First-principles data

Crystal & Space group & System & Functional & Result & experimental value \\
\hline
La$_{2}$NbO$_{8}$Ta & C2 & (100)-plane biaxial strain: +1.6% & TASK & calculated smallest direct gap 5.230 eV & - \\
Cd$_{3}$Mg$_{2}$S$_{5}$ & I$\bar{4}$m2 & fixed Mg$_{2}$Cd$_{3}$Se$_{5}$ cell & hybrid DFT (HSE06) & calculated smallest direct gap 2.422 eV; shear modulus (Hill average) 20.85 GPa; Young's modulus (Hill average) 51.15 GPa; elastic constant C11 63.47 GPa; elastic constant C12 8.77 GPa; elastic constant C13 21.92 GPa & - \\
O$_{3}$Sb$_{2}$ & P6$_{3}$mc & P = 12 GPa & hybrid DFT (HSE06) & calculated smallest direct gap 1.391 eV; hole mass (harmonic mean over directions) 0.779 m_e & O3Sb2 (orthorhombic, Pccn) at ambient pressure: optical gap = 3.3 eV \\
ZnAl2GeO6 & P-3m1 & - & HSE12s & calculated smallest direct gap 0.921 eV & - \\
O$_{8}$Ti$_{3}$Zr & Pm & - & DD-RSH-CAM & calculated smallest direct gap 5.301 eV & - \\
Br$_{2}$GeI & C2/m & - & DFT-LDA & calculated smallest direct gap 2.253 eV & - \\
C28H30O2S2 & P-1 & at 4 GPa & SCC-DFTB+LJ (tight binding) & calculated smallest direct gap 1.418 eV & - \\
Cu$_{2}$NaSe$_{4}$V & P$\bar{4}$2m & - & hybrid DFT (HSE06) & calculated smallest direct gap 1.875 eV & - \\
CTe2 & P42/mnm & at 0.5 GPa & HSE06+D3 & calculated smallest direct gap 1.645 eV & - \\
MgHg4Zn2S7 & Imm2 & - & DFT (r2SCAN) & calculated smallest direct gap 0.731 eV & - \\
Mg$_{2}$S$_{4}$Si & P$\bar{3}$m1 & +2% strain along [11$\bar{2}$0], no Poisson relaxation & hybrid DFT (HSE06) & calculated smallest direct gap 3.283 eV; energy relative to the unstrained cell 1.550 meV/atom; uniaxial stress, positive in tension 1.482 GPa & - \\
Ag$_{2}$Bi$_{2}$Pb$_{2}$S$_{3}$Se$_{3}$ & Pm & - & optB88-vdW & calculated smallest direct gap 1.014 eV & - \\
Cd$_{2}$SSe$_{3}$Sn & Cm & +2.4% axial strain in the [001] direction & B3PW91 & calculated smallest direct gap 2.431 eV & - \\
F & Fmmm & - & rev-vdW-DF2 & calculated smallest direct gap 2.050 eV & - \\
F$_{3}$LiNa$_{2}$O$_{3}$W & R3 & - & hybrid DFT (HSE06) & calculated smallest direct gap 6.333 eV & - \\
S$_{5}$Se$_{3}$Sn$_{2}$Zr$_{2}$ & P3m1 & P = 2 GPa & HSE12 & calculated smallest direct gap 2.256 eV & - \\
coronene (C$_{24}$H$_{12}$) & - & P = 1 GPa & r2SCAN+D3(BJ) & calculated smallest direct gap 2.587 eV & C24H12 (P21/c): optical gap = 2.8 eV (film, 100 nm, electron energy-loss spectroscopy) \\
AlGaSSeTe & P1 & - & hybrid DFT (HSE06) & calculated smallest direct gap 2.848 eV; median energy of the optical transitions 6.050 eV & - \\
Ba3SiS4O & R3m & - & r2SCAN+SOC & calculated smallest direct gap 3.313 eV & - \\
Cd$_{3}$PbS$_{3}$Se & R3m & P = 4 GPa & DFT (r2SCAN) & calculated smallest direct gap 1.490 eV & - \\
C$_{8}$H$_{18}$N$_{2}$O$_{4}$ & C2/m & P = 3 GPa & HSE12 & calculated smallest direct gap 7.065 eV & - \\
CdS$_{3}$SeSn$_{3}$ & R3m & - & hybrid DFT (HSE06) & calculated smallest direct gap 0.396 eV & - \\
HgPb$_{5}$Se$_{3}$Te$_{3}$ & P3m1 & - & CAM-B3LYP & calculated smallest direct gap 3.147 eV & - \\
AuCuO & P21/m & -0.5% biaxial strain in the (100) plane & hybrid DFT (HSE06) & calculated smallest direct gap 1.482 eV & - \\